{"compound": "WMoS4", "space_group": "P-6m2", "system": "+2.25% biaxial strain in the (0001) plane, other dimensions held", "method": "GFN1-xTB (tight binding)", "remark": "doubtful: it relaxed to a cell whose proportions differ from the given one's by over 8%", "theoretical direct gap Eg,dir [eV]": 0.867, "lab value": "unstrained Mo0.5W0.5S2 (alloy, P63/mmc): smallest direct gap 1.86 eV (300 K, A exciton transition energy, exciton binding not added)"}
{"compound": "Na3Cl2Br", "space_group": "No. 139", "system": "+3% (110) biaxial strain, out-of-plane dimension fixed", "method": "DFT (PBEsol)", "lowest Γ-point phonon frequency excluding acoustic modes (imaginary reported as negative) [cm-1]": 57.12, "mean clamped-ion dielectric constant": 2.634, "zero-frequency electronic refractive index (directional average)": 1.623}
{"compound": "Ta2Nb3C5", "space_group": "No. 12", "system": "cell parameters taken from Ta2Nb3N5", "method": "DFT (PBEsol)", "D(E) averaged from about 0.2 eV below to about 0.2 eV above EF [states/eV per atom]": 0.319}
{"compound": "ZnGeSi2N4", "space_group": "No. 82", "system": "-3% uniaxial deformation along [001]", "method": "vdW-DF-cx", "theoretical Eg [eV]": 0.00}
{"compound": "Ag5CuSn2", "space_group": "Pmm2", "system": "-4.5% uniaxial strain along [100]", "method": "DFT (PBEsol)", "remark": "doubtful", "strain energy [meV/atom]": 9.449}
{"compound": "Li2Mn3GaO8", "space_group": "No. 13", "method": "PBE+U", "formation enthalpy [eV per atom]": -2.12}
{"compound": "tantalum pentoxide", "space_group": "No. 65", "system": "(001) biaxial strain, ε = +1.6%", "method": "DFT-LDA", "longest O bond length in the first coordination shell [angstrom]": 2.214, "εzz (z normal to the (001) plane) [%]": -0.176}
{"compound": "Bi3AsSe6", "system": "sheet", "method": "PW91+SOC", "remark": "doubtful", "E_vac − E_CBM [eV]": 5.38}
{"compound": "LuPtSn2", "space_group": "P4/mmm", "method": "DFT (PBE)", "D(E) averaged from about 0.2 eV below to about 0.2 eV above EF [states/eV per atom]": 0.451, "average Fermi velocity [10⁵ m/s]": 7.055}
{"compound": "BePb2S2Se", "space_group": "No. 156", "method": "PW91", "theoretical direct gap Eg,dir [eV]": 1.279}
{"compound": "Na2LiSc3S6", "space_group": "No. 10", "system": "under 10 GPa", "method": "DFT (PBE)", "a-axis lattice constant [angstrom]": 6.194, "b [angstrom]": 3.644, "lattice parameter c [angstrom]": 8.853, "calculated density [g/cm^3]": 3.160, "mean nearest-neighbour distance [angstrom]": 2.487, "d_min(Li–first shell) [angstrom]": 2.404}
{"compound": "Sn5Ge3O8", "space_group": "Imm2", "system": "+1.5% biaxial strain in the (001) plane", "method": "DFT-LDA", "theoretical Eg [eV]": 0.50}
{"compound": "antimony trioxide", "system": "two-dimensional crystal", "method": "DFT (PBEsol)", "theoretical Eg [eV]": 2.86}
{"compound": "Mo2SSe2Te", "space_group": "No. 156", "method": "PBE+D3(BJ)", "average volume per atom [Å3/atom]": 20.1}
{"compound": "Ga3AlO6", "space_group": "No. 8", "system": "-2.4% (100) biaxial strain, out-of-plane dimension fixed", "method": "DFT (PBE)", "mean nearest-neighbour distance [angstrom]": 1.829, "d_min(Ga–first shell) [angstrom]": 1.821, "longest Ga bond length in the first coordination shell [angstrom]": 2.069}
{"compound": "Y6PbSn", "space_group": "P4/mmm", "method": "DFT (PBE)", "average volume per atom [Å3/atom]": 28.7}
{"compound": "Fe4AsPCl2", "space_group": "No. 99", "system": "without spin polarization", "method": "vdW-DF-cx", "remark": "doubtful: it includes the strain energy of another functional's geometry", "E − EFM (reference started ferromagnetic) [meV per Fe atom]": 155.7}
{"compound": "Cd4P2Se", "space_group": "No. 187", "method": "PET-OMAD-S (machine-learned potential)", "remark": "without LO-TO splitting", "top zone-centre optical mode [cm-1]": 342}
{"compound": "BaFe2P2O8", "space_group": "No. 2", "system": "+2.4% uniaxial deformation along [010]", "method": "DFT (PBE)", "maximum spin magnetic moment on a single atom [μB]": 3.579, "strain energy [meV/atom]": 0.086, "stress along the uniaxial loading direction (positive for tension) [GPa]": 0.449, "lab value": "unstrained BaFe2P2O8 (R-3): ordered moment 5 μB (for Fe, powder neutron diffraction)"}
{"compound": "La2PdCoSi4", "space_group": "No. 38", "method": "PET-OMat-S (machine-learned potential)", "remark": "without LO-TO splitting", "top zone-centre optical mode [cm-1]": 397}
{"compound": "SiPS3", "space_group": "No. 7", "method": "vdW-DF2", "theoretical Eg [eV]": 1.79}
{"compound": "L12 Ni3Fe", "space_group": "Pm-3m", "system": "on the lattice of Ni3Al", "method": "DFT (PBEsol)", "magnetic moment [μ_B/atom]": 1.17, "lab value": "unstrained Fe0.25Ni0.75 (Pm-3m): saturation moment per atom 1.22 μB (single crystal, 300 K, atomically ordered, volume magnetization)"}
{"compound": "In", "space_group": "I-43d", "method": "rSCAN", "D(E) averaged from about 0.2 eV below to about 0.2 eV above EF [states/eV per atom]": 0.483}
{"compound": "YIn2AlN4", "space_group": "No. 139", "method": "HSE03", "theoretical Eg [eV]": 0.85}